## K2AgFeF6 [Fm-3m]
r2SCAN+U results
energy of formation: -2.56 eV per atom

## EuPd2Bi2 [P4/nmm]
r2SCAN results
volume: 25.1 Å³ per atom

## CsAu(CN)2 [R-3m]
r2SCAN+rVV10 results
net moment: 0.00 μB per atom

## ScMgTl [Cmmm]
r2SCAN results
net moment: 0.00 μB per atom

## Rb2MnF5 [P4/mmm], element: Mn
r2SCAN+U+V (U and V by linear response) results
band gap by r2SCAN+U+V: 3.94 eV

## NaMgF3 [Pm-3m]
PBEsol results
energy of formation: -3.19 eV per atom
expt.: NaMgF3 (Pnma): formation enthalpy = -1716 kJ/mol (298 K)

## spinel Cu2GeO4 [I4_1/amd]
PBEsol results
width of the frontier d band: 1.21 eV
strongest hopping in the frontier d bands: 0.125 eV
dimensions in which the strong hoppings join the ions: 2
spread of the frontier d orbitals' levels: 0.00 eV

## BaMo2Ge2 [I4/mmm]
r2SCAN results
volume: 22.2 Å³ per atom

## orthorhombic TbCoO3
PBE results
shear modulus: 91.3 GPa
Young's modulus: 237 GPa

## LiNiH3 [Pm-3m]
PBE results
volume: 6.8 Å³ per atom

## LiAlS2 [I-42d]
r2SCANh results
volume: 19.8 Å³ per atom

## AgMnO2 [C2/m]
r2SCAN+U results
largest atomic moment: 3.35 μB
magnetisation: 0.00 T
lead of parallel spins over the best other order: -31 meV per magnetic atom